Computed values

Calculations on the (001) surface of AuCuSn2 (space group Pnnm) (6.6 Å film) with DFT (PBE) yield an E_vac − EF of 4.44 eV.

Calculations on Pt substituting for Cu (site 2 of 2) in Cu2PbGeS4 (space group I-4) (under -1.2% of biaxial strain in the (001) plane (on the ordered crystal's own axes), 25% Pt) with DFT (PBEsol) yield a lattice parameter along the a axis of 5.414 Å, a c of 11.22 Å, a mean dopant-site bond length (CN = 4) of 2.453 Å and a lattice volume change on a per-atom basis of -2.239 %.

With DFT-LDA, we obtain for CuNi11Al4 (space group Pm-3m) (remark: doubtful: it includes the strain energy of another functional's geometry) a mixing energy relative to Cu3Al and Ni3Al in the Fm-3m structure of -18.33 meV per atom.

With DFT (PBE), we obtain for the (100) surface of SnGeO4 (space group Cmmm) (9.7 Å film) an electron affinity of 7.48 eV.

With r2SCAN meta-GGA, we obtain for a V_Ba^0 center in trigonal Ba3N (space group P-31m) (calculated in a cell of 24 atoms) an average outward relaxation of the first-neighbor shell around the defect of 0.357 Å and a maximum atomic displacement in the host lattice of 0.365 Å.

Calculations on a W_i^0 center in orthorhombic S8VW3 (space group Pmm2) (calculated in a cell of 24 atoms) with DFT-LDA (remark: doubtful: the cells may differ in a second way, such as a distortion that only some of them made, so their differences needn't come from the stated change) yield an electronic DOS in a window of about ±0.4 eV centered on the Fermi energy of 0.196 states/eV per atom.

Calculations on triclinic As4SSb4Se5Te6 (space group P-1) with PET-OMat-S+D3(BJ) (machine-learned potential) yield a GH of 19.86 GPa, a Young's modulus (Voigt–Reuss–Hill average) of 50.33 GPa, a maximum zone-centre vibrational frequency of the computational cell of 209.3 cm⁻¹ and a mixing energy relative to As2Sb2S3Te3 and As2Sb2Se3Te3 in the C2/m structure of 2.878 meV per atom.

As measured, Co (Fm-3m) has a saturation moment per atom of 1.7 μB (close-packed cubic). With r²SCAN+rVV10, we obtain for fcc cobalt metal a magnetic moment per atom of 1.87 μ_B/atom.

Calculations on a (11-20)-oriented surface of trigonal In2NP (space group P3m1) (3.9 Å thick film) with DFT (PBE) yield an IP of 5.33 eV.

Calculations on tetragonal ordered Mg0.5Zn0.5O (space group P4/mmm) with SevenNet-0 (machine-learned potential) yield a mean atomic volume of 9.9 Å³/atom.

With PBE+D3(BJ), we obtain for a 2D sheet of hexagonal niobium(IV) selenide (space group P6_3/mmc) (5-layer) an energy of cleavage of 0.69 J/m2.

With GFN1-xTB (tight binding), we obtain for a V_S^0 center (site 1 of 4) in rhombohedral NbS4W (space group R3m) (calculated in a cell of 24 atoms) an electronic DOS in a window of about ±0.4 eV centered on the Fermi energy of 0.545 states/eV per atom.

Calculations on monoclinic HfSSe (space group C2/m) with DFT-LDA (remark: doubtful: it includes the strain energy of another functional's geometry) yield a ΔEf of -1.58 eV per atom.

When SnSe (orthorhombic (GeS-type, Pnma)) is measured, the electron affinity is 4.03 eV ((100) face, photoemission plus optical absorption). Calculations on a 2D sheet of α-stannous selenide (space group Pnma) (4-layer) with DFT-LDA yield an electron affinity of 3.97 eV.

With PW91, we obtain for cubic nickelous oxide (space group Fm-3m) (remark: not the ground state) an electronic DOS in a window of about ±0.4 eV centered on the Fermi energy of 0.734 states/eV per atom and a near-EF spin polarization of -13.96 %.

Calculations on a W_Te^0 center in a sheet of SeTeW (36-atom simulation cell, biaxially strained in-plane by +1.2%) with DFT-LDA (remark: doubtful) yield an E_vac − EF of 4.76 eV.

Calculations on orthorhombic Ca4CdO5 (space group Immm) with DFT (PBEsol) yield a ρ of 4.350 g/cc, a mean NN distance of 2.367 Å, a lattice parameter along the a axis of 3.374 Å, a lattice parameter b of 4.764 Å, a c of 16.75 Å and an average distance from Ca to its 6 nearest neighbors of 2.377 Å.

With DFT (PBEsol), we obtain for Pb2LaPO6 (space group Fm-3m) a mean atomic volume of 13.2 Å³/atom.

With SevenNet-l3i5 (machine-learned potential), we obtain for trigonal Fe2Mn (space group P-3m1) a GH of 56.64 GPa, a Young's modulus (Voigt–Reuss–Hill average) of 154.2 GPa, a C11 of 334.1 GPa, a C12 of 128.6 GPa, a C13 of 82.14 GPa and a C33 of 413.9 GPa.

With DFT (PBEsol), we obtain for a (110)-oriented surface of tetragonal InLiO (space group P4/mmm) (10.4 Å thick film) (remark: doubtful: it includes the strain energy of another functional's geometry) a γ_surf of 0.46 J/m2.

Calculations on orthorhombic Al2AsGa2P3 (space group Pmm2) with DFT (PBE) yield a bulk elastic modulus of 76 GPa.

With DFT (PBE), we obtain for Li21Al2Ga12 (space group R-3) (far pair) an electronic DOS in a window of about ±0.4 eV centered on the Fermi energy of 0.183 states/eV per atom.

Calculations on a neutral Ti vacancy (site 2 of 2) in CdMnTi2O6 (space group Pc) (40-atom cell) with DFT (PBEsol) (remark: not the ground state) yield an average outward relaxation of the first-neighbor shell around the defect of 0.221 Å and a maximum atomic displacement in the host lattice of 0.644 Å.

Calculations on a (010)-oriented surface of monoclinic NbO5V (space group Cm) (9.2 Å thick film) with DFT (PBE) yield an electron affinity of 4.99 eV.